DFT results

NiTiN$_2$ (#166) by r2SCAN meta-GGA => largest atomic magnetic moment 1.45 Bohr magnetons, J$_s$ 0.00 T, energy advantage of parallel spin alignment over the best alternative arrangement -38 meV per magnetic atom
CrAlSbO₆ (P4₂nm) by r²SCANh => r2SCANh band gap 1.60 eV, offset of the lowest direct bandgap above the fundamental bandgap with the r2SCANh hybrid functional 0.17 eV
ScMnNi$_4$ (#65) by r2SCAN meta-GGA => E$_f$ -0.30 eV/atom
ZnPdPt$_2$O$_6$ (#65) by r2SCAN meta-GGA => atomic volume 11.2 Å^3/atom
Rb$_3$VO$_4$ (#4) by r2SCAN meta-GGA => crystal density 3.82 g/cm^3, ΔE vs. competing phases 33 meV per atom, cohesive energy per atom 4.60 eV/atom
Ca$_2$AgBiS$_4$ (#13) by r2SCAN meta-GGA => crystal density 4.78 g/cm^3, cohesive energy per atom 4.03 eV/atom
FeSbOF$_6$ (#5) by r²SCAN+U => largest atomic magnetic moment 4.07 Bohr magnetons, J$_s$ 0.00 T, energy advantage of parallel spin alignment over the best alternative arrangement -1.9 meV per magnetic atom
TiO$_2$ (anatase) by DFT (PBE) => magnetic moment per atom 0.00 μ_B/atom
CdCrF$_6$ (#148) by r2SCAN meta-GGA => shear modulus G 17 GPa, elastic modulus 42 GPa
K$_2$SnS$_2$ (#11) by HSE06 hybrid DFT => theoretical lowest direct bandgap 0.63 eV
Pd6HgZn (P4/mmm) by r2SCAN meta-GGA => shear modulus G 40 GPa, elastic modulus 111 GPa
CaCuBi (P63mc) by HSE06 hybrid DFT => theoretical lowest direct bandgap 0.28 eV, crystal density 6.90 g/cm^3
Ti$_3$Co$_5$B$_2$ (#127) by PBEsol+DMFT at 600 K with a fixed double counting, paramagnetic => paramagnetic DMFT band gap 0.0 eV, ratio of the DMFT effective mass to the band mass 1.4, electronic specific heat coefficient γ per formula unit from dynamical mean-field theory 27.3 mJ/(mol K²), largest unscreened (instantaneous) local moment along one axis within DMFT 1.60 Bohr magnetons, largest dynamically screened local magnetic moment along a single axis in the paramagnetic phase (DMFT) 0.2 Bohr magnetons
CrAsO$_4$ (#109) by HSE06 hybrid DFT => HSE06 band gap 2.10 eV
CaIrPb (#62) by r2SCAN meta-GGA => compression modulus 87 GPa
Ba$_3$VO$_3$(BO$_3$) (#4) by r²SCAN+U => theoretical lowest direct bandgap 1.07 eV
Li$_2$SiN$_2$ (#137) by HSE06 hybrid DFT => theoretical lowest direct bandgap 4.51 eV
TiS (#166) by DFT (PBE) => compression modulus 130 GPa
CoTeO3 (R-3) by r²SCAN+U => crystal density 5.02 g/cm^3
SiO$_2$ (#24) by r²SCAN0 => theoretical VBM–CBM gap 8.94 eV; vs measured: SiO2 (hexagonal, P3121): band gap = 8.9 eV (direct)
MnZn$_2$As$_2$ (#164) by r²SCAN+rVV10 => crystal density 6.07 g/cm^3, ΔE vs. competing phases 38 meV per atom, cohesive energy per atom 2.83 eV/atom
KTaTe$_3$ (#194) by r2SCAN meta-GGA => atomic volume 34.6 Å^3/atom; vs measured: KTaTe3 (P21/c): volume = 33.06 Å³/atom (293 K, diffraction)
Na$_3$MnThCl$_9$ (#150) by r²SCAN+U+rVV10 => theoretical VBM–CBM gap 4.22 eV
K2WO4 (C2/m) by r2SCAN meta-GGA => crystal density 4.23 g/cm^3, ΔE vs. competing phases -101 meV per atom; vs measured: density = 4.208 g/cm³ (monoclinic)
NbCo$_4$Pt$_5$ (#47) by r2SCAN meta-GGA => E$_f$ -0.31 eV/atom
ScPaF$_8$ (#124) by HSE06 hybrid DFT => theoretical lowest direct bandgap 6.11 eV
K$_2$WF$_7$ (#20) by r²SCAN+U => E$_f$ -2.98 eV/atom
RaAlSiH (#186) by r²SCANh => theoretical lowest direct bandgap 0.99 eV, crystal density 5.21 g/cm^3
LiLaO$_2$ (#156) by r2SCAN meta-GGA => crystal density 4.72 g/cm^3, ΔE vs. competing phases 151 meV per atom, cohesive energy per atom 5.69 eV/atom
CuSnF$_8$ (#12) by HSE06 hybrid DFT => theoretical lowest direct bandgap 1.76 eV
ZrN (#194), non-spin-polarized by r2SCAN meta-GGA => crystal density 7.15 g/cm^3, cohesive energy per atom 7.08 eV/atom, electronic DOS g(E$_F$) 0.34 per eV per atom; vs measured: ZrN (Fm-3m): density = 7.32 g/cm³ (theoretical density); ZrN (NaCl type, Fm-3m): cohesive energy = 7.52 eV per atom
Li2Pt3S4 (P21/c) by evGW0 from r²SCAN => lowest direct quasiparticle bandgap at the evGW₀ level 1.92 eV